First-principles data

r²SCAN run on monoclinic I4 Rb1 S1 Ta1 (C2) finished: atomic volume = 39.5 Å^3/atom
PET-OMat-S (machine-learned potential) run on Li2CaThTe4 (P2/m) finished: atomic volume = 30.4 Å^3/atom
r²SCAN run on InAlP2 (P3m1), +3% biaxial strain in the (0001) plane, other dimensions held finished: computed lowest direct bandgap = 1.765 eV; vs measured: In0.5Al0.5P (zincblende random alloy, F-43m): smallest direct gap = 2.6 eV (film, low-temperature optical absorption)
r²SCAN run on Cu4ZrS4 (I-42m), +1.6% biaxial strain in the (110) plane, other dimensions held finished: total (electronic + ionic) dielectric constant = 9.7